| Compound | Space group | Functional | Remark | Result | observed |
|---|---|---|---|---|---|
| LiCdScO3 | Imm2 | HSE06 | - | calculated lowest direct bandgap 4.42 eV; theoretical density 5.14 g/cc | - |
| AgTmGe2S4 | Pm | HSE06 | 4f levels left out | calculated lowest direct bandgap 0.84 eV | - |
| ThOTe | P4/nmm | HSE06 | - | calculated lowest direct bandgap 0.89 eV | optical gap = 1.45 eV (at an unstated temperature, by optical absorption, on a single crystal) |
| lead titanium tin oxide Pb2TiSnO6 | I4mm | HSE06 | - | calculated lowest direct bandgap 3.79 eV | - |
| SrMnInH6 | F-43m | HSE06 | - | calculated lowest direct bandgap 2.14 eV | - |
| PbCeV2O8 | I-4m2 | HSE06 | - | calculated lowest direct bandgap 1.75 eV | - |
| clinopyroxene ZnCaGe2O6 | C2/c | HSE06 | - | calculated lowest direct bandgap 4.70 eV; theoretical density 4.76 g/cc; energy above the convex hull of competing phases 18 meV atom⁻¹ | - |
| Nb3K3RbSbO12 | R-3m | PBE0 | - | calculated lowest direct bandgap 5.76 eV; calculated E_g (with SOC) 5.61 eV; theoretical density 4.48 g/cc | - |
| Na2LiAuTe2 | C2/c | r²SCAN+rVV10 | - | calculated lowest direct bandgap 2.37 eV | - |
| copper zirconium chloride Cu2ZrCl6 | P-3 | HSE06 | - | calculated lowest direct bandgap 3.07 eV | - |
| Bi2YO4I | P4/mmm | HSE06 | - | calculated lowest direct bandgap 2.68 eV | - |
| IrSeBr | Pmmn | HSE06 | - | calculated lowest direct bandgap 0.63 eV | - |
| KHF2 | Pnnm | HSE06 | - | calculated lowest direct bandgap 8.85 eV; theoretical density 1.95 g/cc; energy above the convex hull of competing phases -43 meV atom⁻¹ | KHF2 (α, I4/mcm): density = 2.37 g/cm³ (relative density) |
| lithium indium oxide LiInO2 | R-3m | HSE06 | - | calculated lowest direct bandgap 4.15 eV; theoretical density 5.87 g/cc; energy above the convex hull of competing phases 21 meV atom⁻¹ | - |
| Sr2BiInO6 | R-3 | HSE06 | - | calculated lowest direct bandgap 1.94 eV | - |
| Ba2TlBr3F2 | I4/mmm | HSE06 | - | calculated lowest direct bandgap 3.17 eV | - |
| Cd5Sb2Br4 | I-4 | HSE06 | - | calculated lowest direct bandgap 1.64 eV | - |
| potassium manganese gold phosphide KMn2AuP2 | I4mm | HSE06 | - | calculated lowest direct bandgap 1.24 eV | - |
| In3SnPS3 | P3m1 | HSE06 | - | calculated lowest direct bandgap 1.14 eV | - |
| antifluorite K2Se | - | HSE06 | - | calculated lowest direct bandgap 3.20 eV | - |
| CdTc2O8 | P-3m1 | HSE06 | - | calculated lowest direct bandgap 4.96 eV | - |
| rubidium copper tantalum selenide Rb2CuTaSe4 | Fddd | HSE06 | - | calculated lowest direct bandgap 3.07 eV | - |
| BaSiN2 | Cmce | HSE06 | - | calculated lowest direct bandgap 4.28 eV | optical gap = 4.1 eV (roughly, at an unstated temperature) |
| CsSnS3 | P-1 | HSE06 | - | calculated lowest direct bandgap 2.87 eV | band gap = 2.44 eV (triclinic) |